- MgZnAl4O8 in F-43m, N substituting for O (next to 3 Al and 1 Mg), 3.12% N: DFT-PBEsol lattice parameter along the a axis 8.115 Å, average bond length at the dopant site (4 nearest neighbors) 1.948 Å, relative change in mean atomic volume 0.506 %
- corundum-type In2S3: DFT (LDA) lattice parameter along the a axis 6.527 Å, lattice constant c 17.47 Å; vs measured: a = 6.561, c = 17.57 Å (diffraction)